Computed values

Formula	Space group	Theory	Theoretical band gap Eg [eV]	experiment
Ra2LaPaO6	C2/m	HSE06	5.20	-
monoclinic CrCs2PS5	P2_1/m, no. 11	r2SCAN+rVV10	1.06	-
tetragonal CuInSiTe4	I-4, no. 82	r2SCAN+rVV10	1.25	-
CdPtCl4	P-42c	HSE06	2.44	-
cubic Cs2NaInF6 (cesium sodium indium fluoride)	Fm-3m, no. 225	HSE06	7.76	-
orthorhombic CsAgZnS2 (cesium silver zinc sulfide)	Cmme, no. 67	HSE06	3.26	band gap = 2.12 eV (UV-vis diffuse reflectance)
BaZnSi2Te6	P1	r2SCAN+rVV10	1.58	-
trigonal BrIrTe	P3m1, no. 156	DD-r2SCANH with spin-orbit coupling	1.68	-
orthorhombic RaAg2SnTe4 (radium silver tin telluride)	C222_1, no. 20	HSE06	0.86	-
tetragonal K2ZnTe2 (potassium zinc telluride)	I4/mmm, no. 139	an optimally tuned hybrid with spin-orbit coupling	4.36	K2ZnTe2 (Ibam): band gap = 3.0 eV (powder, optical)
rhombohedral CsLa4SSb3Se	R3m, no. 160	HSE06	0.32	-
Na2HgSn	P63/mmc	HSE06	0.00	-
HgCdSiTe4	I-4	HSE06	1.69	-
rhombohedral Li2RhCdIn intermetallic	R-3m, no. 166	r2SCAN+rVV10	0.00	-
spinel CdO4Rh2	-	HSE06	2.75	-
trigonal I7Sc3Se	P3m1, no. 156	r2SCAN+rVV10	1.95	-